crystal; space group; case; functional; remark; result; experiment
magnesium metagermanate; R32; (11-20)-plane biaxial strain: -1.6%; mBJ; doubtful; hole mass (harmonic mean over directions) 3.106 m_e; -
ScInN2; R-3m; -; PBE; -; calculated smallest direct gap 2.294 eV; -
Al2InGaTeSe3; -; atomically thin sheet; PBE; doubtful; ionization energy 5.83 eV; -
RbMg2AsSe; I-4m2; (001)-plane biaxial strain: -1%; PET-OMAD-S+D3(BJ) (machine-learned potential); -; volume 30.2 Å³/atom; -
Zr2Ti2NbN5; Immm; (100)-plane biaxial strain: -1.5%; PBEsol; -; calculated band gap 0.00 eV; -
In3AlNSb3; Pmm2; -; PET-OMAD-S (machine-learned potential); -; lowest optical phonon at the zone centre (negative if imaginary) 33.62 cm⁻¹; -
CaPd2P2; I4/mmm; -; AM05; -; lowest optical phonon at the zone centre (negative if imaginary) 90.11 cm⁻¹; -
cubic Cs3AlF6; Fm-3m; +0.5% uniaxial strain along [110]; PBEsol; -; volume 19.6 Å³/atom; unstrained Cs3AlF6 (Fm-3m): volume = 20.26 Å³/atom (diffraction)
MnFe2Pd3Ni6; Pm; +1.5% [001] uniaxial strain; MACE-MPA-0 (machine-learned potential); -; volume 12.6 Å³/atom; -
α-manganese telluride; P63/mmc; (0001)-plane biaxial strain: +0.8%; SCAN; -; calculated band gap 0.59 eV; unstrained MnTe (P63/mmc): band gap = 1.3 eV (approximate)
SrNbNi4O8; P4/m; -; PBE+U; -; "lattice constant a 6.348 Å; lattice constant c 4.163 Å"; -
GeSi2O6; C2; -1.2% [001] uniaxial strain; HSE06@PBE; -; calculated smallest direct gap 6.878 eV; -